DFT results

KRa2IO6 (C2/m); r²SCAN; magnetic moment: 0.0 μB/atom
Mn6Zn2N (I4/mmm); r²SCAN; formation energy: -0.2 eV/atom
rhombohedral NaTaO3 (No. 161); r²SCAN; formation energy: -2.9 eV/atom [measured: NaTaO3 (orthorhombic perovskite, Pnma): formation enthalpy = -1378 kJ/mol (powder, 298 K, oxide melt solution calorimetry with thermochemical cycle)]
hexagonal Rb3AuTe (No. 176); r²SCAN+rVV10; magnetic moment: 0.0 μB/atom
triclinic Li2Mn2GaTe5 (No. 1); r²SCAN; density: 4.53 g/cm³; energy above competing phases: 64 meV/atom; cohesive energy: 3.03 eV/atom; states at Fermi level: 0.33 per eV per atom
orthorhombic Cs3LiPb4 (No. 59); r²SCAN; computed band gap: 0.8 eV
hexagonal ScNiSn (No. 189); r²SCAN; density: 7.02 g/cm³; cohesive energy: 4.63 eV/atom; states at Fermi level: 0.29 per eV per atom
tetragonal ScCu2 (No. 139); r²SCAN; formation energy: -0.2 eV/atom
Bi9I2 (P21/m); HSE; computed band gap: 0.0 eV
rhombohedral LiSbS2 (No. 166); r²SCAN; formation energy: -0.7 eV/atom
orthorhombic BaLaScO4 (No. 63); GGA-PBE; density: 5.76 g/cm³; energy above competing phases: -1 meV/atom; cohesive energy: 6.51 eV/atom
orthorhombic HfTa2V6 (No. 74); GGA-PBE; density: 10.07 g/cm³; cohesive energy: 6.16 eV/atom; states at Fermi level: 1.93 per eV per atom